DFT results

Calculations on layered perovskite Rb2NiF4 (120-degree spiral spin configuration) with PBEsol yield a highest spin moment of any atom of 1.699 Bohr magnetons and a magnetic energy difference E − E(FM start) of -0.526 meV per Ni atom.

Calculations on wurtz-stannite Cu2FeSiSe4 with TASK (remark: not the ground state) yield a highest spin moment of any atom of 3.370 Bohr magnetons.

Calculations on Cs2CaMn2Te4 in C2/m with optB88-vdW yield a highest spin moment of any atom of 4.213 Bohr magnetons.

Calculations on SrCuF6 in R-3m with HSE06 yield a highest spin moment of any atom of 0.656 Bohr magnetons.

Calculations on NaSr2Fe2N3 in C2/c (ε_[100] = -1.5%, uniaxial) with r²SCAN yield a highest spin moment of any atom of 2.717 Bohr magnetons, an E_strained − E_unstrained of 0.656 meV/atom and a uniaxial tensile stress (negative in compression) of -0.819 GPa.

With PBEsol+U, we obtain for wolframite NiWO4 (AFM ↑↓↑↓) a highest spin moment of any atom of 1.799 Bohr magnetons and a magnetic energy difference E − E(FM start) of -2.516 meV per Ni atom. Measurements on NiWO4 (P2/c) find an ordered moment of 2.25 μB (for Ni, by neutron diffraction, on a single crystal).

Calculations on NaBaVF6 in P312 with sX-LDA yield a highest spin moment of any atom of 1.924 Bohr magnetons.

Calculations on DyPo in R-3m with HSE06 yield a highest spin moment of any atom of 4.146 Bohr magnetons.